* LuAuSi [F4̄3m, cubic]: HSE06 hybrid DFT theoretical E_gap 0.4 eV
* PdB₂S₄ [I4/m, tetragonal]: r²SCAN+rVV10 theoretical E_gap 1.7 eV
* Cs₂SnI₂Cl₄ [I4/mmm, tetragonal]: HSE06 hybrid DFT theoretical E_gap 2.2 eV
* Y2GeI2 [R-3m]: HSE06 hybrid DFT theoretical E_gap 0.5 eV
* sodium niobate [Pnma, orthorhombic]: r2SCAN meta-GGA theoretical E_gap 2.5 eV; vs experiment: NaNbO3 (Pbcm): band gap 3.26 eV
* strontium digermanide [Imma, orthorhombic]: r2SCAN meta-GGA theoretical E_gap 0.0 eV
* GdAgAl₃ [I4mm, tetragonal]: r2SCAN meta-GGA theoretical E_gap 0.0 eV
* Sm₄Mn₂FeB₆ [R3̄m, rhombohedral]: r2SCAN meta-GGA (remark: 4f levels left out) theoretical E_gap 0.0 eV
* MnCoGe [F4̄3m, cubic]: r2SCAN meta-GGA theoretical E_gap 0.0 eV
* cubic perovskite RbMgF3 [Pm-3m]: DFT (PBE) theoretical E_gap 6.9 eV
* Rb₂AgNbSe₄ [Fddd, orthorhombic]: HSE06 hybrid DFT theoretical E_gap 2.6 eV
* aluminum oxybromide [Pmmn, orthorhombic]: r²SCAN+D4 theoretical E_gap 5.0 eV
* Y₃Co₆Sn₅ [Immm, orthorhombic]: DFT (PBE) theoretical E_gap 0.0 eV
* 2H-tungsten disulfide: HSE06 hybrid DFT theoretical E_gap 1.5 eV; vs experiment: band gap 1.4 eV (layered van der Waals crystal, 300 K, ionic liquid-gated ambipolar transistor transfer curves)
* BeBC [P3̄m1, trigonal]: DFT (PBE) theoretical E_gap 0.0 eV
* Sr2Fe4Cr2O11 [P1]: r²SCAN+U theoretical E_gap 2.1 eV